First-principles data

When a sheet of GeSSe is calculated with GGA-PBE, the mean in-plane Young's modulus of the sheet is 59.81 N/m.
We ran PET-OMAD-S (machine-learned potential) on TaVO5 in No. 31 and found that its volume is 12.9 Å³/atom. As measured, TaVO5 (Pnma) has a volume of 16.19 Å³/atom (diffraction).
We ran PW91 on TaNbCo6 in P4/mmm and found that its density of states within about 0.2 eV of the Fermi level is 0.910 states/eV per atom.
When ordered NbAs0.5P1.5 in No. 8 (uniaxial strain ε = -2.25% along [001]) is calculated with GGA-PBE, the longest distance from P to its first shell of neighbours is 3.009 Å and the mean transverse strain is 0.536 %.
We ran PET-OMat-S (machine-learned potential) on VFe in No. 221 (ε_biax = -1% in the (001) plane) and found that its volume is 11.9 Å³/atom. Experimentally, unstrained VFe (Pm-3m) has a volume of 12.32 Å³/atom (diffraction).
When ReO3-type WO3 (uniaxial strain ε = -1% along [110]) is calculated with GGA-PBE, the calculated band gap is 0.52 eV. When WO3 (P21/c) is measured, the band gap is 2.7 eV (n-type).
When Au4Li in No. 166 (-1.5% (0001) biaxial strain, out-of-plane dimension fixed) is calculated with r²SCAN, the density of states within about 0.2 eV of the Fermi level is 0.257 states/eV per atom.
We ran r²SCAN on TiCrC2 in Fd-3m and found that its net magnetic moment is 0.42 μB/atom.
When Mg2AgGe in No. 216 is calculated with PET-OMat-S (machine-learned potential), the volume is 19.5 Å³/atom.
When HfCoNiSi2 in I-4m2 (+3% uniaxial strain along [001]) is calculated with r²SCAN, the density of states within about 0.2 eV of the Fermi level is 0.437 states/eV per atom, the spin polarisation near the Fermi level is 2.63 % and the largest spin moment on one atom is 0.865 μB.
We ran GGA-PBE on BaMg2PAs in No. 99 and found that its volume is 29.4 Å³/atom.
When TiGeC2 in No. 186 (using the TiSiC2 cell parameters) is calculated with GGA-PBEsol, the calculated band gap is 1.30 eV.